{"formula": "SnBiSe3", "sg": "R-3", "xc": "PET-OMat-S+D3(BJ) (machine-learned potential)", "remark": "without LO-TO splitting", "highest-frequency Γ mode without LO–TO splitting [cm⁻¹]": 225}
{"formula": "MgNbPt2", "sg": "P4/mmm", "xc": "DFT-LDA", "remark": "without LO-TO splitting", "highest-frequency Γ mode without LO–TO splitting [cm⁻¹]": 310}
{"formula": "CdHfN₂", "sg": "R3̄m", "case": "on the lattice of MgHfN2", "xc": "DFT-LDA", "remark": "without LO-TO splitting", "highest-frequency Γ mode without LO–TO splitting [cm⁻¹]": 703}
{"formula": "AsRb₃", "sg": "Fm3̄m", "xc": "PET-OMAD-S (machine-learned potential)", "remark": "without LO-TO splitting", "highest-frequency Γ mode without LO–TO splitting [cm⁻¹]": 89}
{"formula": "V3C2N", "sg": "Immm", "case": "+1.5% biaxial strain in the (001) plane, other dimensions held", "xc": "DFT (PBEsol)", "remark": "without LO-TO splitting", "highest-frequency Γ mode without LO–TO splitting [cm⁻¹]": 677}
{"formula": "AlCu₂", "sg": "I4/mmm", "xc": "DFT (PBEsol)", "remark": "without LO-TO splitting", "highest-frequency Γ mode without LO–TO splitting [cm⁻¹]": 301}
{"formula": "gamma-NOTa", "case": "+2.4% biaxial strain in the (100) plane, other dimensions held", "xc": "DFT (PBEsol)", "remark": "without LO-TO splitting", "highest-frequency Γ mode without LO–TO splitting [cm⁻¹]": 903, "experimental value": "unstrained NOTa (P21/c): highest zone-centre phonon = 835 cm⁻¹ (powder, Raman at ambient conditions)"}
{"formula": "BaO₃Zr", "sg": "P6₃/mmc", "xc": "DFT (r2SCAN)", "remark": "without LO-TO splitting", "highest-frequency Γ mode without LO–TO splitting [cm⁻¹]": 827, "experimental value": "BaO3Zr (cubic perovskite, Pm-3m): highest zone-centre phonon = 516 cm⁻¹ (single crystal, infrared reflectivity with Kramers-Kronig analysis)"}